Simulation summary

1. LaIr2B2C (I4/mmm): r2SCAN theoretical band-gap energy 0.0 eV
2. La2Sn0.2Zr1.8O7 (Fd-3m), random alloy: HSE06 theoretical band-gap energy 5.7 eV
3. GdAl0.75Ga0.25O3 (Pnma), random alloy: HSE06 theoretical band-gap energy 7.1 eV
4. Au2Sb3Xe2F19 (P-1): r2SCAN+rVV10 theoretical band-gap energy 1.0 eV
5. NiMgGeO4 (Fd-3m), random alloy: HSE06 theoretical band-gap energy 4.2 eV
6. GdxBi1−xVO4 (x = 0.25) (I41/amd, tetragonal), random solid solution: HSE06 theoretical band-gap energy 4.0 eV
7. PdSSe (Pbca, orthorhombic), random solid solution: HSE06 theoretical band-gap energy 0.8 eV [experimental value: undoped PdSSe (alloy, Pbca): band gap 0.65 eV]
8. BxPd1−xN (x = 0.933) (P63/mmc, hexagonal), random solid solution: HSE06 (remark: The cell didn't keep the structure that is given, since its atoms moved up to 1.4 Å from their sites and it was strained by 8%, so its values are those of a distorted form) theoretical band-gap energy 1.9 eV
9. Ca2Ru1.5Sb0.5O7 (Fd-3m, cubic), random solid solution: HSE06 theoretical band-gap energy 0.9 eV